Simulation summary

Al1 Ga2 Sb3 (P3m1, trigonal) was studied in PET-OMAD-S (machine-learned potential), where its VRH shear modulus G equals 27.26 GPa, its isotropic Young's modulus in the Voigt–Reuss–Hill (VRH) scheme equals 68.84 GPa, its elastic stiffness constant C11 equals 89.82 GPa, its elastic stiffness constant C12 equals 30.10 GPa, its elastic stiffness constant C13 equals 24.57 GPa and its elastic stiffness constant C33 equals 97.02 GPa.

Cl2 Sr1 (Pnnm, orthorhombic) was studied in GGA-PBEsol, where its VRH shear modulus G equals 7.02 GPa, its isotropic Young's modulus in the Voigt–Reuss–Hill (VRH) scheme equals 17.47 GPa, its Hill-averaged Poisson ratio equals 0.245, its polycrystalline P-wave velocity equals 2.743 km s⁻¹ and its transverse elastic wave velocity in the polycrystal equals 1.593 km s⁻¹. Experimentally, Cl2 Sr1 (Fm-3m) has a Poisson's ratio of 0.292 and a longitudinal speed of sound of 4.3 km/s (195 K, orientational average). Experimentally, Cl2 Sr1 (fluorite, Fm-3m) has a shear modulus of 14.41 GPa (298 K, Hill average of single-crystal constants, Brillouin scattering elastic constants) and a transverse speed of sound of 2.173 km/s (298 K, isotropic Hill average from single-crystal constants, Brillouin scattering elastic constants).

LiF (Fm-3m) was studied in PET-OMAD-S (machine-learned potential), where its VRH shear modulus G equals 56.23 GPa, its isotropic Young's modulus in the Voigt–Reuss–Hill (VRH) scheme equals 138.4 GPa, its elastic stiffness constant C11 equals 143.2 GPa, its elastic stiffness constant C12 equals 56.66 GPa, its elastic stiffness constant C44 equals 67.00 GPa and its Hill-averaged Poisson ratio equals 0.230. Experimentally, LiF (Fm-3m) has a shear modulus of 48 GPa (cubic, polycrystal, 293 K, isotropic average from single-crystal data), a Young's modulus of 116 GPa (cubic, polycrystal, 293 K, isotropic average from single-crystal data), a C11 of 119 GPa (single crystal, 298 K), a C12 of 42 GPa (single crystal, 300 K), a C44 of 62.9 GPa (single crystal, Brillouin scattering) and a Poisson's ratio of 0.216 (isotropic average of measured elastic constants).

Within GGA-PBEsol, Cu3Au-type PdAu3 is found to have a VRH shear modulus G of 27.79 GPa, an isotropic Young's modulus in the Voigt–Reuss–Hill (VRH) scheme of 79.32 GPa, a highest Γ-point phonon frequency of the simulation cell of 173.7 cm⁻¹, a mixing energy relative to Pd and Au in the Fm-3m structure of -70.76 meV atom⁻¹, a Hill-averaged Poisson ratio of 0.427 and a polycrystalline P-wave velocity of 3.511 km s⁻¹.

Within GGA-PBEsol, Ga3Sb2As (I-4m2) is found to have a VRH shear modulus G of 32.92 GPa, an isotropic Young's modulus in the Voigt–Reuss–Hill (VRH) scheme of 82.57 GPa, an elastic stiffness constant C11 of 104.0 GPa, an elastic stiffness constant C12 of 23.66 GPa, an elastic stiffness constant C13 of 40.28 GPa and an elastic stiffness constant C33 of 86.64 GPa.

Within GGA-PBEsol, K1 O2 Tl1 (R-3m, rhombohedral) is found to have a VRH shear modulus G of 33.69 GPa, an isotropic Young's modulus in the Voigt–Reuss–Hill (VRH) scheme of 89.00 GPa, an elastic stiffness constant C11 of 139.0 GPa, an elastic stiffness constant C12 of 78.66 GPa and an elastic stiffness constant C13 of 47.17 GPa.

Within GGA-PBEsol, GaBP2 (P3m1) (-1% biaxial strain in the (0001) plane) is found to have a VRH shear modulus G of 83.86 GPa, an isotropic Young's modulus in the Voigt–Reuss–Hill (VRH) scheme of 203.8 GPa, an elastic stiffness constant C11 of 231.6 GPa, an elastic stiffness constant C12 of 58.69 GPa, an elastic stiffness constant C13 of 45.08 GPa and an elastic stiffness constant C33 of 321.0 GPa.

Within PET-OMAD-S (machine-learned potential), La1 Rh2 Si2 (I4/mmm, tetragonal) is found to have a VRH shear modulus G of 75.08 GPa, an isotropic Young's modulus in the Voigt–Reuss–Hill (VRH) scheme of 189.2 GPa, an elastic stiffness constant C11 of 224.2 GPa, an elastic stiffness constant C12 of 113.0 GPa, an elastic stiffness constant C13 of 90.18 GPa and an elastic stiffness constant C33 of 167.4 GPa.

Within PET-OMat-S (machine-learned potential), C1 Hf1 N2 Ti2 (I4/mmm, tetragonal) is found to have a VRH shear modulus G of 167.1 GPa, an isotropic Young's modulus in the Voigt–Reuss–Hill (VRH) scheme of 410.7 GPa, an elastic stiffness constant C11 of 457.9 GPa, an elastic stiffness constant C12 of 150.2 GPa, an elastic stiffness constant C13 of 121.8 GPa and an elastic stiffness constant C33 of 575.9 GPa.

Within PET-OMAD-S (machine-learned potential), L10 PdAu is found to have a VRH shear modulus G of 36.52 GPa, an isotropic Young's modulus in the Voigt–Reuss–Hill (VRH) scheme of 102.5 GPa, a highest Γ-point phonon frequency of the simulation cell of 195.1 cm⁻¹, a mixing energy relative to Pd and Au in the Fm-3m structure of -85.65 meV atom⁻¹, a Hill-averaged Poisson ratio of 0.404 and a polycrystalline P-wave velocity of 3.751 km s⁻¹.

Within PET-OMAD-S (machine-learned potential), Al2 N1 P1 (R3m, rhombohedral) is found to have a VRH shear modulus G of 57.81 GPa, an isotropic Young's modulus in the Voigt–Reuss–Hill (VRH) scheme of 148.5 GPa, an elastic stiffness constant C11 of 186.0 GPa, an elastic stiffness constant C12 of 69.33 GPa, an elastic stiffness constant C13 of 65.76 GPa and an elastic stiffness constant C33 of 270.8 GPa.

BN (F-43m) (-3% biaxial strain in the (001) plane) was studied in GGA-PBEsol, where its VRH shear modulus G equals 418.4 GPa, its isotropic Young's modulus in the Voigt–Reuss–Hill (VRH) scheme equals 961.4 GPa, its strain energy per atom equals 31.46 meV atom⁻¹, its mean in-plane stress σ_∥ (positive = tensile) equals -29.84 GPa and its Hill-averaged Poisson ratio equals 0.149. In experiments on unstrained BN (cubic, F-43m), the shear modulus is 405 GPa (polycrystal, 298 K, binderless sintered, grain size 2-12 um), the Young's modulus is 850 GPa (ceramic, 298 K) and the Poisson's ratio is 0.15.

Within GGA-PBEsol, As2 Ga3 Sb1 (I-4m2, tetragonal) is found to have a VRH shear modulus G of 36.94 GPa, an isotropic Young's modulus in the Voigt–Reuss–Hill (VRH) scheme of 92.30 GPa, an elastic stiffness constant C11 of 117.1 GPa, an elastic stiffness constant C12 of 23.64 GPa, an elastic stiffness constant C13 of 43.83 GPa and an elastic stiffness constant C33 of 95.37 GPa.

Y3TiN4 (Pm-3m) was studied in PET-OMAD-S (machine-learned potential), where its VRH shear modulus G equals 139.6 GPa, its isotropic Young's modulus in the Voigt–Reuss–Hill (VRH) scheme equals 329.1 GPa, its highest Γ-point phonon frequency of the simulation cell equals 511.1 cm⁻¹, its Hill-averaged Poisson ratio equals 0.178, its polycrystalline P-wave velocity equals 7.784 km s⁻¹ and its transverse elastic wave velocity in the polycrystal equals 4.871 km s⁻¹.

TiRuAgCu (I-4m2) was studied in PET-MAD-S 1.6 (machine-learned potential), where its VRH shear modulus G equals 44.31 GPa, its isotropic Young's modulus in the Voigt–Reuss–Hill (VRH) scheme equals 121.6 GPa, its elastic stiffness constant C11 equals 220.7 GPa, its elastic stiffness constant C12 equals 213.9 GPa, its elastic stiffness constant C13 equals 90.56 GPa and its elastic stiffness constant C33 equals 222.1 GPa.

Within PET-MAD-S 1.6 (machine-learned potential), ordered Hg0.5Zn0.5S (P3m1, trigonal) is found to have a VRH shear modulus G of 20.31 GPa, an isotropic Young's modulus in the Voigt–Reuss–Hill (VRH) scheme of 54.99 GPa, an elastic stiffness constant C11 of 85.69 GPa, an elastic stiffness constant C12 of 48.62 GPa, an elastic stiffness constant C13 of 44.81 GPa and an elastic stiffness constant C33 of 122.1 GPa.

Within GGA-PBEsol, TaP2 (C2/m) is found to have a VRH shear modulus G of 120.2 GPa, an isotropic Young's modulus in the Voigt–Reuss–Hill (VRH) scheme of 294.0 GPa, a Hill-averaged Poisson ratio of 0.223, a polycrystalline P-wave velocity of 6.250 km s⁻¹, a transverse elastic wave velocity in the polycrystal of 3.732 km s⁻¹ and an elastic-constant Debye temperature T_D of 492.4 K.

defect chalcopyrite ZnAl2Se4 was studied in PET-OMAD-S (machine-learned potential), where its VRH shear modulus G equals 26.74 GPa, its isotropic Young's modulus in the Voigt–Reuss–Hill (VRH) scheme equals 65.96 GPa, its elastic stiffness constant C11 equals 61.10 GPa, its elastic stiffness constant C12 equals 27.67 GPa, its elastic stiffness constant C13 equals 31.43 GPa and its elastic stiffness constant C33 equals 68.85 GPa.

YCo3B2 (P6/mmm) was studied in PET-OMAD-S (machine-learned potential), where its VRH shear modulus G equals 109.7 GPa, its isotropic Young's modulus in the Voigt–Reuss–Hill (VRH) scheme equals 279.7 GPa, its elastic stiffness constant C11 equals 363.4 GPa, its elastic stiffness constant C12 equals 99.15 GPa, its elastic stiffness constant C13 equals 166.9 GPa and its elastic stiffness constant C33 equals 276.6 GPa.

Si4 Ti1 V1 (F222, orthorhombic) was studied in PET-OMat-S (machine-learned potential), where its VRH shear modulus G equals 119.8 GPa, its isotropic Young's modulus in the Voigt–Reuss–Hill (VRH) scheme equals 286.5 GPa, its Hill-averaged Poisson ratio equals 0.196, its polycrystalline P-wave velocity equals 8.545 km s⁻¹, its transverse elastic wave velocity in the polycrystal equals 5.253 km s⁻¹ and its elastic-constant Debye temperature T_D equals 725.5 K.

RuOsSi2 (P4/mmm) was studied in PET-OMAD-S (machine-learned potential), where its VRH shear modulus G equals 122.2 GPa, its isotropic Young's modulus in the Voigt–Reuss–Hill (VRH) scheme equals 317.8 GPa, its highest Γ-point phonon frequency of the simulation cell equals 323.5 cm⁻¹, its mixing energy relative to OsSi and RuSi in the Pm-3m structure equals 2.395 meV atom⁻¹, its Hill-averaged Poisson ratio equals 0.301 and its polycrystalline P-wave velocity equals 6.094 km s⁻¹.

LiI (P63mc) was studied in GGA-PBEsol, where its VRH shear modulus G equals 4.54 GPa, its isotropic Young's modulus in the Voigt–Reuss–Hill (VRH) scheme equals 12.46 GPa, its energy relative to the rock-salt phase equals 9.84 meV atom⁻¹, its Hill-averaged Poisson ratio equals 0.371 and its polycrystalline P-wave velocity equals 2.518 km s⁻¹. As measured, LiI (Fm-3m) has a Poisson's ratio of 0.264 (single crystal, 300 K) and a longitudinal speed of sound of 2.846 km/s (isotropic speed). As measured, LiI (NaCl structure, Fm-3m) has a Young's modulus of 27.45 GPa (polycrystal, 298 K, Voigt-Reuss-Hill average of single-crystal constants, from single-crystal elastic constants). As measured, LiI (rock salt, Fm-3m) has a shear modulus of 10.89 GPa (single crystal, 295 K, Hill average of single-crystal constants, ultrasonic pulse).

Hg1 Te1 (F-43m, cubic) was studied in PET-OMAD-S (machine-learned potential), where its VRH shear modulus G equals 8.77 GPa, its isotropic Young's modulus in the Voigt–Reuss–Hill (VRH) scheme equals 24.40 GPa, its elastic stiffness constant C11 equals 42.62 GPa, its elastic stiffness constant C12 equals 34.94 GPa, its elastic stiffness constant C44 equals 15.09 GPa and its highest Γ-point phonon frequency of the simulation cell equals 130.7 cm⁻¹. Experimentally, it has a shear modulus of 14.7 GPa, a Young's modulus of 39.4 GPa (290 K, Hill average from single-crystal stiffnesses), a C11 of 59.7 GPa, a C12 of 38.1 GPa (zincblende, 290 K) and a C44 of 21.1 GPa (single crystal).

cassiterite (SnO2) was studied in GGA-PBEsol, where its VRH shear modulus G equals 88.24 GPa, its isotropic Young's modulus in the Voigt–Reuss–Hill (VRH) scheme equals 229.6 GPa, its elastic stiffness constant C11 equals 230.4 GPa, its elastic stiffness constant C12 equals 162.9 GPa and its elastic stiffness constant C13 equals 144.1 GPa. In experiments on it, the shear modulus is 101.7 GPa, the Young's modulus is 263 GPa (298 K), the C11 is 261.7 GPa (cassiterite (rutile structure), 298 K), the C12 is 177.2 GPa (single crystal) and the C13 is 155.5 GPa (single crystal).

Within PET-OMAD-S (machine-learned potential), Ca1 Ga1 (Cmcm, orthorhombic) is found to have a VRH shear modulus G of 25.28 GPa, an isotropic Young's modulus in the Voigt–Reuss–Hill (VRH) scheme of 61.67 GPa, a Hill-averaged Poisson ratio of 0.220, a polycrystalline P-wave velocity of 4.394 km s⁻¹, a transverse elastic wave velocity in the polycrystal of 2.634 km s⁻¹ and an elastic-constant Debye temperature T_D of 296.6 K.

B20 FeSi was studied in PET-OMAD-S (machine-learned potential), where its VRH shear modulus G equals 128.1 GPa, its isotropic Young's modulus in the Voigt–Reuss–Hill (VRH) scheme equals 320.1 GPa, its elastic stiffness constant C11 equals 367.7 GPa, its elastic stiffness constant C12 equals 136.1 GPa, its elastic stiffness constant C44 equals 136.9 GPa and its Hill-averaged Poisson ratio equals 0.250. In experiments on it, the shear modulus is 116.5 GPa (ultrasonic interferometry with synchrotron X-rays), the Young's modulus is 310 GPa, the C11 is 316.7 GPa (single crystal, 300 K), the C12 is 112.9 GPa (single crystal, 292.8 K, ultrasonic pulse-echo) and the C44 is 125.2 GPa (single crystal, 300 K).

Within GGA-PBEsol, Nb3 Sb1 (Pm-3n, cubic) is found to have a VRH shear modulus G of 89.94 GPa, an isotropic Young's modulus in the Voigt–Reuss–Hill (VRH) scheme of 232.8 GPa, an elastic stiffness constant C11 of 338.3 GPa, an elastic stiffness constant C12 of 113.8 GPa, an elastic stiffness constant C44 of 77.52 GPa and a highest Γ-point phonon frequency of the simulation cell of 250.1 cm⁻¹.

Within MACE-MPA-0 (machine-learned potential), Ru1 Si1 V1 (F-43m, cubic) is found to have a VRH shear modulus G of 56.82 GPa, an isotropic Young's modulus in the Voigt–Reuss–Hill (VRH) scheme of 154.6 GPa, an elastic stiffness constant C11 of 255.6 GPa, an elastic stiffness constant C12 of 148.6 GPa, an elastic stiffness constant C44 of 59.15 GPa and a Hill-averaged Poisson ratio of 0.360.

Within PET-OMat-S (machine-learned potential), spinel CdAl2O4 (Fd-3m, cubic) is found to have a VRH shear modulus G of 72.38 GPa, an isotropic Young's modulus in the Voigt–Reuss–Hill (VRH) scheme of 191.4 GPa, an elastic stiffness constant C11 of 237.5 GPa, an elastic stiffness constant C12 of 150.2 GPa, an elastic stiffness constant C44 of 101.7 GPa and a Hill-averaged Poisson ratio of 0.322.

Within PET-OMat-S (machine-learned potential), Si4 V1 W1 (Cmmm, orthorhombic) is found to have a VRH shear modulus G of 140.9 GPa, an isotropic Young's modulus in the Voigt–Reuss–Hill (VRH) scheme of 339.1 GPa, a Hill-averaged Poisson ratio of 0.203, a polycrystalline P-wave velocity of 7.248 km s⁻¹, a transverse elastic wave velocity in the polycrystal of 4.424 km s⁻¹ and an elastic-constant Debye temperature T_D of 613.3 K.

wurtzite BP (uniaxial strain ε = +3% along [0001]) was studied in GGA-PBEsol, where its VRH shear modulus G equals 158.1 GPa, its isotropic Young's modulus in the Voigt–Reuss–Hill (VRH) scheme equals 352.2 GPa, its elastic stiffness constant C11 equals 400.9 GPa, its elastic stiffness constant C12 equals 56.95 GPa and its elastic stiffness constant C13 equals 14.76 GPa. When unstrained BP (F-43m) is measured, the shear modulus is 136 GPa and the Young's modulus is 362 GPa (polycrystal, nanoindentation).

Within GGA-PBEsol, As1 Ga1 (biaxial ε_∥ = -1.5%, (001) plane) is found to have a VRH shear modulus G of 43.45 GPa, an isotropic Young's modulus in the Voigt–Reuss–Hill (VRH) scheme of 109.3 GPa, a strain energy per atom of 4.058 meV atom⁻¹, a mean in-plane stress σ_∥ (positive = tensile) of -1.792 GPa and a Hill-averaged Poisson ratio of 0.258. In experiments on unstrained As1 Ga1 (F-43m), the shear modulus is 48.7 GPa, the Young's modulus is 116 GPa and the Poisson's ratio is 0.24.